Computed values

Sb₂Po₂Se [Pnma] | r²SCAN+D4 | total magnetic moment per atom 0.00 μ_B/atom
NbO₂F [Imma] | DD-RSH-CAM with spin-orbit coupling | calculated bandgap 4.64 eV [measured: NbO2F (alloy, Pm-3m): band gap 3.1 eV (diffuse reflectance)]
Ba₄CuInBi₄ [Pnma] | r²SCAN+rVV10 | crystal density 6.76 g/cm3 | energy above the convex hull of competing phases 43 meV atom⁻¹ | cohesive energy Ec 3.46 eV/atom
Zr15N16 [Im-3m] | r2SCAN | atomic volume 12.3 Å^3/atom
Ba₂Mn(OH)₆ [P2₁/c] | the RPA on the volume (on r²SCAN's orbitals) | RPA equilibrium volume 10.99 Å^3/atom [measured: volume 11.10 Å³/atom (298 K, diffraction)]
LiZn₂FeS₄ [Pmc2₁], (120) surface plane | r2SCAN | surface formation energy 0.44 J/m²
CuIr₂O₅ [P2/m], NSP calculation | r2SCAN | E_form -0.85 eV/atom
Bi₂IrO₇ [P1̄] | r²SCAN+rVV10 | highest magnetic moment on any atom 0.73 μ_B | magnetisation μ0M 0.00 T | spin polarization ratio at the Fermi energy (absolute value) 0.00 % | energy advantage of parallel spin alignment over the best alternative arrangement -52 meV per magnetic atom
La₂NbO₅ [C2/m], NSP calculation | r2SCAN | E_form -3.42 eV/atom
SrSn₂ [R3̄m] | r²SCAN+rVV10 | elastic shear modulus 24 GPa | Young's modulus 60 GPa
V₁₂Fe₅B₂ [Cmmm] | PBEsol (remark: the magnetic order is undecided) | highest magnetic moment on any atom 0.95 μ_B | magnetisation μ0M 0.11 T | spin polarization ratio at the Fermi energy (absolute value) 32 % | energy advantage of parallel spin alignment over the best alternative arrangement 0.0 meV per magnetic atom
YCoMnF₇ [Imma] | r²SCAN+U (remark: the magnetic order is undecided) | highest magnetic moment on any atom 4.24 μ_B | magnetisation μ0M 0.00 T | energy advantage of parallel spin alignment over the best alternative arrangement -12 meV per magnetic atom
CaLa₂Fe₃C₆ [Amm2] | r2SCAN | bulk modulus B0 121 GPa
Fe₂₃O₃₂ [P4̄m2] | r²SCAN+U | atomic volume 11.0 Å^3/atom
Tl₂ZnSnTe₄ [I4̄2m] | r²SCAN+rVV10 | crystal density 7.22 g/cm3 | energy above the convex hull of competing phases -2 meV atom⁻¹ | cohesive energy Ec 2.83 eV/atom
V₂Mo₂C₃ [C2/m] | r2SCAN | E_form -0.35 eV/atom